Simulation summary

With DFT (r2SCAN), we obtain for Dy1 Ga5 Rh1 in P4/mmm, No. 123 a formation energy from the elements of -0.63 eV per atom.

With DFT (r2SCAN), we obtain for B4 Rh2 Ru2 Sr1 in P-4, No. 81 a formation energy from the elements of -0.48 eV per atom.

Calculations on PdO2 (palladium dioxide) in Pa-3, No. 205 with r2SCAN+rVV10 yield a formation energy from the elements of -0.45 eV per atom.

With r2SCAN+U, we obtain for Cr12 Cs7 Ni8 O48 Tl1 in R3, No. 146 a formation energy from the elements of -1.75 eV per atom.

With DFT (r2SCAN), we obtain for As2 Cs1 Ga1 K6 in C2/m, No. 12 a formation energy from the elements of -0.35 eV per atom.

With r2SCAN+U, we obtain for Al1 F5 Fe1 in C2/m, No. 12 a formation energy from the elements of -3.29 eV per atom.

With PBE0, we obtain for MgCl2 (magnesium chloride) in Fd-3m, No. 227 a formation energy from the elements of -2.02 eV per atom. Experiment gives MgCl2 (R-3m) a formation enthalpy of -641.7 kJ/mol, or -2.217 eV/atom (298 K, reviewed thermochemical data).

Calculations on Co1 O6 Rh3 in R3, No. 146 with DFT (r2SCAN) yield a formation energy from the elements of -0.98 eV per atom.